First-principles data

[r²SCAN] SrPtO3 in Imma: theoretical electronic band gap = 0.38 eV
[HSE06] monoclinic ZrHfGe2O8 in Pm: theoretical electronic band gap = 5.64 eV
[rev-vdW-DF2] VFeNi2 in P4/mmm (remark: doubtful): theoretical electronic band gap = 0.00 eV
[PBEsol] orthorhombic InCuSbO4 in Imma: theoretical electronic band gap = 0.00 eV
[HSE06] NiTa2Cl12 in P-1: theoretical electronic band gap = 3.55 eV
[HSE06] orthorhombic W3Zr2Nb3 in Immm, [100]–[001] shear strain: +2.4%: theoretical electronic band gap = 0.00 eV
[HSE06] CoCu in Pmma, at 20 GPa: theoretical electronic band gap = 0.00 eV
[HSE06] rhombohedral ordered Hg0.4Cd0.6Te in R3m, (11-20)-plane biaxial strain: +2%, cell clamped out of plane: theoretical electronic band gap = 0.54 eV
[r²SCAN] rhombohedral ScCaSeS in R3m: theoretical electronic band gap = 0.00 eV
[WC] rhombohedral ScBiCl6 in R-3: theoretical electronic band gap = 2.88 eV
[N12] Ga5AlAs4Sb2 in P3m1: theoretical electronic band gap = 0.00 eV
[rev-vdW-DF2] orthorhombic HgO, [100] axis strained by +1.5%, remaining dimensions unchanged: theoretical electronic band gap = 0.99 eV [lab value: unstrained HgO (Pnma): band gap = 2.21 eV (300 K)]
[HSE06+D3] monoclinic Sn2ZrS4Se2 in Cm, +2.4% uniaxial strain parallel to [010]: theoretical electronic band gap = 1.40 eV
[TM] hexagonal CoTiGe in P-62m, +0.8% uniaxial strain parallel to [0001]: theoretical electronic band gap = 0.00 eV
[SCAN] Sr2V2O7 in Cmcm: theoretical electronic band gap = 1.46 eV [lab value: Sr2V2O7 (P-1): band gap = 2.97 eV (powder, UV-visible absorption edge)]
[TASK] SrNiO3 in P63mc, -2.25% biaxial strain in the (11-20) plane: theoretical electronic band gap = 1.74 eV
[HSE06+D3] C3H5N9 in P-1, at 1.5 GPa: theoretical electronic band gap = 4.49 eV
[LDA] monoclinic TiZrSSe3 in Pm, +1.5% uniaxial strain parallel to [001]: theoretical electronic band gap = 0.00 eV
[HSE06] hexagonal ScP in P6_3/mmc, NiAs-type starting geometry: theoretical electronic band gap = 0.00 eV [lab value: ScP (Fm-3m): band gap = 1.1 eV]
[DD-PBE0] monoclinic C10H6O6 in C2/c: theoretical electronic band gap = 4.94 eV
[LDA] MoTaS2Se2, 2D sheet, uniaxial Δa/a0 = +4% at fixed transverse dimensions, with a the shortest lattice vector: theoretical electronic band gap = 0.00 eV
[PBEsol] cubic IrLaSi in P2_13, under 2 GPa pressure: theoretical electronic band gap = 0.00 eV [lab value: IrLaSi (P213) at ambient pressure: band gap = 0 eV (a metal, no gap)]
[r²SCAN] monoclinic Ga5Y4Ge in C2/m: theoretical electronic band gap = 0.00 eV
[HSE06] orthorhombic Bi4Ba5 in Cmce: theoretical electronic band gap = 0.50 eV
[r2SCAN+rVV10] BaPdSiGe2 in I4mm: theoretical electronic band gap = 0.00 eV
[HSE06] tetragonal ordered MnGe0.5Sn0.5 in P4/mmm (remark: not the ground state): theoretical electronic band gap = 0.00 eV
[evGW0@r2SCAN] tetragonal GeS2 in I-42d: theoretical electronic band gap = 4.24 eV [lab value: GeS2 (amorphous): optical gap = 3.15 eV]
[HSE06] tetragonal FeMoTi6 in I4/mmm, +2.25% uniaxial strain parallel to [001]: theoretical electronic band gap = 0.00 eV
[HSE06] orthorhombic PtNbTa in Fmmm: theoretical electronic band gap = 0.00 eV
[HSE06+D3(BJ)] monoclinic Se3Te2 in Cc: theoretical electronic band gap = 1.40 eV [lab value: Te0.4Se0.6 (alloy, P3121): band gap = 1.25 eV (film, transmittance and reflectance)]
[LDA] triclinic Fe4Sb4Se3S in P1, under 20 GPa pressure (remark: doubtful: the k-points may have missed a band edge, or a crossing of bands): theoretical electronic band gap = 0.74 eV
[HSE06] monoclinic SiO2 in Cc, (001)-plane biaxial strain: +1.5%, cell clamped out of plane: theoretical electronic band gap = 7.33 eV [lab value: unstrained SiO2 (amorphous, fused silica): band gap = 9.0 eV (298 K)]